Calculated properties

Pt₃SeS₃Te₂ (P3m1, trigonal), 17% unlike-species pairs, P3m1 ordering by vdW-DF-C09 (remark: doubtful: it includes the strain energy of another functional's geometry) => ΔEf -0.42 eV/atom
OsKF₆ (R3̄, rhombohedral) by hybrid DFT (HSE06) (remark: doubtful) => me* 6.14 m_e
rock-salt NaCl (Fm3̄m, cubic), +2.25% biaxial strain parallel to (110) by DFT (LDA) => cell volume per atom 20.9 Å3/atom [expt.: unstrained NaCl (Fm-3m): volume 22.43 Å³/atom (298 K, diffraction)]
C5H10N2NiO8 (P-1), at 2 GPa by hybrid DFT (HSE06) => highest spin moment of any atom 1.756 μB
MoSn3S6Se2 (C2/m) by DFT (PBEsol) => ΔEf -0.38 eV/atom
ZrP (P6₃/mmc, hexagonal), cell parameters taken from NpP by DFT (PBEsol) => calculated band gap 0.00 eV
Ti₂NaO₄ (Fd3̄m, cubic) by vdW-DF2 => ΔEf -3.10 eV/atom
Hf₄Se₇Te (P3m1, trigonal), -3% biaxial strain parallel to (0001) by r2SCAN+D3(BJ) => N(E) within ~0.4 eV of EF 0.150 states/eV per atom, strain energy 21.39 meV/atom, average in-plane normal stress (+ tensile, − compressive) -4.440 GPa
SiC (P3m1, trigonal), uniaxial strain ∥ [11̄00]: -1% by GFN1-xTB (tight binding) => me* 0.61 m_e [expt.: unstrained SiC (phase not stated): electron mass 0.6 m_e]
InAu₂Pd (P3m1, trigonal), uniaxial strain ∥ [112̄0]: -2.25% by MACE-MPA-0 (machine-learned potential) => strain energy 0.573 meV/atom, σ (uniaxial, tension positive) -0.489 GPa
As6WO12 (R-3) by DFT (PBEsol) => calculated smallest direct gap 2.444 eV
FeSi-type CrGe, uniaxial ε_[111] = +1.5%, ε⊥ = 0 by PBEsol+DMFT => calculated band gap 0.00 eV
V₂C (I4/mcm, tetragonal) by PET-OMAD-S (machine-learned potential) => ΔEf -0.42 eV/atom [expt.: V2C (phase not stated): formation enthalpy -147.5 kJ/mol (298 K)]
CdS (R3m), at 3 GPa by DFT (r2SCAN) => cell volume per atom 24.3 Å3/atom [expt.: CdS (F-43m) at ambient pressure: volume 24.81 Å³/atom (diffraction)]
AuSbO₂ (R3̄m, rhombohedral), -3% biaxial (0001) strain at constant perpendicular cell length by DFT (PBEsol) => calculated band gap 0.00 eV
Ga₆AuCa (P4/mmm, tetragonal) by DFT (PBEsol) (remark: doubtful: the k-mesh, or the interpolation on it, may be too coarse) => N(E) within ~0.2 eV of EF 0.292 states/eV per atom